Calculated properties

rock-salt magnesium sulphide, at the r2SCAN geometry; G0W0@r²SCAN; computed band gap 4.8 eV
K2Hg(CN)4 (Fd-3m); vdW-DF-cx; computed band gap 5.8 eV
BaTm2CuO5 (Pnma); r²SCAN0; E_f -3.1 eV atom⁻¹
beryllonite (sodium beryllium phosphate); r²SCANh; lattice parameter a 8.100 angstrom; b lattice parameter 7.771 angstrom; c-axis length 16.280 angstrom; angle β between lattice vectors a and c 119.78 deg
cubic LaTi2Al20 (No. 227); SCAN; lattice parameter a 14.641 angstrom [experimental value: a = 14.771 Å (298 K, diffraction)]
orthorhombic Ba2BiFeS5 (No. 62); HSE; characteristic Debye temperature Θ 218 K
cubic Fe2CoGa (No. 216); GGA-PBEsol; spin moment at the Fe site 2.53 μ_B; spin moment at the Co site 1.05 μ_B
Fe2Mo3O8 (P63mc); r²SCAN+U; computed smallest direct gap 1.58 eV [experimental value: optical gap 1.0 eV (taken as a direct gap, at room temperature, from a Tauc plot of absorption, on a single crystal)]